First-principles data

DFT-PBE predicts that β-MoSi2 (P6222) has an incompressibility of 207 GPa. Experimentally, MoSi2 (tetragonal, I4/mmm) has a bulk modulus of 193.5 GPa (about 96% dense, 6.041 g/cc).

DFT-PBE gives intermetallic TiRhPdSn (F-43m) (external pressure of 15 GPa) a V/N of 15 Å3/atom.

DFT-PBE gives V3GeTe5Se (Fmm2) (sheared by +1.5% between the [010] and [001] axes) an electron effective mass of 0.50 m_0.

DFT-PBE predicts that intermetallic TiMo (R-3m) has a calculated density of 7.331 g cm⁻³, a mean nearest-neighbour (NN) spacing of 2.694 Å, a lattice parameter along the a axis of 3.030 Å, a lattice parameter c of 12.29 Å and a shortest interatomic distance involving Mo of 2.694 Å.

DFT-PBEsol gives intermetallic CoPd2Fe (P4/mmm) a Fermi-level density of states of 0.952 states/eV per atom, an average Fermi velocity of 2.978 10⁵ m/s, a spin polarization ratio near the Fermi energy of -69.67 % and a largest local magnetic moment (spin contribution) of 3.079 μ_B.

DFT-PBE predicts that stishovite (silicon(IV) oxide) (P4_2/mnm) has a ΔE (vs. P213 phase) of 191.1 meV/atom.

MACE-MPA-0 (machine-learned potential) gives Ti3Ta2Co4Cu (P4mm) (remark: doubtful: it relaxed to a cell whose proportions differ from the given one's by over 8%) a V/N of 14 Å3/atom.

LDA+U gives H4MgZnO4 (C2/m) an incompressibility of 76 GPa.

MACE-MPA-0+D3(BJ) (machine-learned potential) predicts that Mo2S3Se (P2_1/m) has a ΔHf of -0.9 eV per atom.

DFT-PBE gives intermetallic Hf3TiW8 (R3m) (+0.8% [0001] uniaxial strain) a mean transverse strain ε_trans of -0.233 %.

DFT-PBEsol gives intermetallic MnCoNi2 (Pmmm) a V/N of 11 Å3/atom.

PBE+D3(BJ) gives trigonal Se (P3221) (+0.8% biaxial strain in the (10-10) plane) a lowest zone-center optical phonon frequency (negative if imaginary) of 125.4 1/cm.

MACE-MPA-0 (machine-learned potential) gives CdZnSi2O6 (R3) an elastic modulus C44 of 26.70 GPa, a VRH Poisson's ratio of 0.278, a polycrystalline longitudinal sound velocity of 5.905 km s⁻¹, a transverse elastic wave velocity in the polycrystal of 3.276 km s⁻¹ and a Debye temperature from elastic constants of 492.7 K.

DFT-PBE gives Ta2O5 (Cmmm) (+2% uniaxial strain along [010]) a V/N of 14 Å3/atom. Experiment gives unstrained Ta2O5 (Pmmm) a volume of 12.73 Å³/atom (diffraction).

DFT-PBEsol gives HfCoNiSi2 (hafnium cobalt nickel silicide) (I-4m2) (-2.4% (001) biaxial strain) an electronic DOS in a window of about ±0.2 eV centered on the Fermi energy of 0.667 states/eV per atom, an E_strain of 13.10 meV/atom and a half-trace of the in-plane stress tensor (compression negative) of -7.003 GPa.

DFT-PBEsol gives intermetallic NiCu3 (Pmm2) a ΔHf of 0.0 eV per atom.

PET-OMAD-S (machine-learned potential) predicts that elemental ruthenium ((10-10) biaxial strain, ε∥ = +3%, ε⊥ = 0) has an E_strain of 54.65 meV/atom and a half-trace of the in-plane stress tensor (compression negative) of 20.23 GPa.

HSEsol gives Sr2TiSnO6 (strontium titanium tin oxide) (P4/mmm) a computed smallest valence-to-conduction band gap at the same k-point of 3.804 eV.

revPBE gives γ′-tetranickel nitride a computed Eg of 0.0 eV.

PET-OMAD-S (machine-learned potential) predicts that Sr2Zr2P3Cl3 (Amm2) (external pressure of 2 GPa) has a V/N of 22 Å3/atom.

DFT-PBEsol gives MoSiC2 (P3m1) an electronic DOS in a window of about ±0.4 eV centered on the Fermi energy of 0.400 states/eV per atom.

GW (G₀W₀@PBE) gives PbSrTi2O6 (lead strontium titanium oxide) (P4mm) a computed Eg of 3.3 eV. When Pb0.5Sr0.5TiO3 (alloy) is measured, the optical gap is 3.55 eV (film).

DFT (r2SCAN) gives GeSi7C7Sn (P3m1) (+1% [0001] uniaxial strain) an electronic DOS in a window of about ±0.4 eV centered on the Fermi energy of 0.130 states/eV per atom.

DFT-PBE gives In3GaN4 (indium gallium nitride) (Pm) (+2% (001) biaxial strain) a V/N of 15 Å3/atom.